DFT results

Ga2Se2Te (R-3m, rhombohedral) by rev-vdW-DF2 => atomic volume 23.8 Å³/atom [measured: Ga2Se2Te (I41md): volume = 28.26 Å³/atom (diffraction)]
Mg4CBr4 (I4/mmm, tetragonal) by r²SCAN => atomic volume 19.9 Å³/atom
ZnSnTe2 (P-6m2, hexagonal) by rev-vdW-DF2 => ρ_calc 4.805 g/cc, mean nearest-neighbour distance 2.768 angstrom, lattice parameter a 4.298 angstrom, lattice parameter c 18.98 angstrom, mean radius of the first coordination shell around the tellurium site 2.799 angstrom
CdMn3Te4 (P-3m1, trigonal), spins ferromagnetic by GGA-PBEsol => net magnetization 1.60 μB/atom
sphalerite-type cadmium(II) telluride, -1.6% uniaxial strain along [001] by PW91 (remark: without LO-TO splitting) => highest Γ-point phonon frequency 144 cm-1 [measured: unstrained CdTe (F-43m): highest zone-centre phonon = 141 cm⁻¹ (Raman scattering)]
AuSbSSe (R3m, rhombohedral), at 3 GPa by GGA-PBEsol => me* 0.24 m_0
Ti4CN3 (Cmmm, orthorhombic) by LDA => calculated bandgap 0.00 eV
TlInAs2 (P4/mmm) by SevenNet-l3i5 (machine-learned potential) => atomic volume 25.6 Å³/atom
NaH4N3C3O4 (P-1, triclinic) by PBE+D3(BJ) (remark: doubtful) => harmonic mean of the directional hole effective masses 6.673 m_0
B2 ScRu (Pm-3m) by MACE-MPA-0 (machine-learned potential) (remark: without LO-TO splitting) => highest Γ-point phonon frequency 165 cm-1
smithsonite (zinc(II) carbonate), -3% biaxial strain in the (10-10) plane by PET-OMat-S (machine-learned potential) => E_strained − E_unstrained 11.71 meV per atom, average of the two in-plane principal stresses (tension taken as positive) -6.472 GPa
WReTe4 (Pm, monoclinic) by optB88-vdW => ΔHf 0.00 eV/atom
ordered Ga0.75Al0.25P0.5As0.5 (Cm, monoclinic), -1.5% uniaxial strain along [001] by PET-OMat-S+D3(BJ) (machine-learned potential) => atomic volume 21.3 Å³/atom
cubic BaFeO3 by GGA-PBEsol => ΔHf -2.05 eV/atom
SiGe (Pmm2) by r²SCAN => atomic volume 21.3 Å³/atom
Hf3TiN4 (I4/mmm), -1.2% biaxial strain in the (001) plane by GGA-PBE => electronic DOS in a window of about ±0.2 eV centered on the Fermi energy 0.349 states/eV per atom, E_strained − E_unstrained 6.998 meV per atom, average of the two in-plane principal stresses (tension taken as positive) -8.389 GPa
t-zirconium(IV) oxide by GW (G₀W₀@PBE) => calculated bandgap 5.53 eV [measured: band gap = 5.8 eV (tetragonal)]
Tl2CdGeTe4 (I-42m), -2% uniaxial strain along [001] by GGA-PBEsol => mean strain normal to the load axis 0.651 %
NbOS (Cmmm, orthorhombic) by SevenNet-0 (machine-learned potential) => atomic volume 15.8 Å³/atom
InAlO3 (R3c, rhombohedral) by LDA => calculated bandgap 2.19 eV
pyrophanite (MnTiO3) (R-3) by PBE+U => net magnetization 0.00 μB/atom
HfNbN2 (P-6m2, hexagonal) by SCAN (remark: doubtful: it includes the strain energy of another functional's geometry) => ΔHf -1.60 eV/atom
CsCl (caesium chloride) (Pm-3m, cubic), -4.5% biaxial strain in the (110) plane, other dimensions held by AM05 => E_strained − E_unstrained 20.99 meV per atom, average of the two in-plane principal stresses (tension taken as positive) -2.468 GPa
LaYNb2O8 (I-4, tetragonal), on the lattice of LaScNb2O8 by AM05 => harmonic mean of the directional hole effective masses 1.803 m_0
ordered Sn0.25Ge0.25Si0.5O2 (Cmm2, orthorhombic), -3% uniaxial strain along [100], other dimensions held by HSE06@PBE => calculated lowest direct band-gap energy E_dir 4.364 eV
TiMoCo4 (F-43m, cubic) by GGA-PBEsol => lattice parameter a 6.550 angstrom, ρ_calc 8.973 g/cc, mean nearest-neighbour distance 2.443 angstrom
Mg4CdZnO6 (P-3m1, trigonal), +2% uniaxial strain along [11-20] by GGA-PBEsol => me* 0.35 m_0
antiperovskite Ca3PbO (Pm-3m), +1% uniaxial strain along [110] by r²SCAN+rVV10 => atomic volume 22.8 Å³/atom [measured: unstrained Ca3PbO (Pm-3m): volume = 22.77 Å³/atom (diffraction)]
Al2GaP2As (P3m1, trigonal), +3% biaxial strain in the (10-10) plane, other dimensions held by PET-OMAD-S (machine-learned potential) => E_strained − E_unstrained 20.46 meV per atom, average of the two in-plane principal stresses (tension taken as positive) 4.857 GPa
ZB indium monoarsenide by GGA-PBE => lattice parameter a 6.190 angstrom, ρ_calc 5.315 g/cc, mean nearest-neighbour distance 2.680 angstrom, minimum distance from In to any other atom 2.680 angstrom [measured: a = 6.06 Å (unstrained), density = 5.67 g/cm³]
FePdAs2Se2 (P21, monoclinic) by GGA-PBEsol => lattice parameter a 5.850 angstrom, lattice parameter b 5.846 angstrom, lattice parameter c 5.867 angstrom, ρ_calc 7.781 g/cc, mean nearest-neighbour distance 2.356 angstrom, angle β between the conventional lattice vectors a and c 90.54 degrees
ordered Ta0.25Nb0.75Si0.75Ge0.25 (Pm, monoclinic), +2.4% uniaxial strain along [001] by SCAN => calculated bandgap 0.00 eV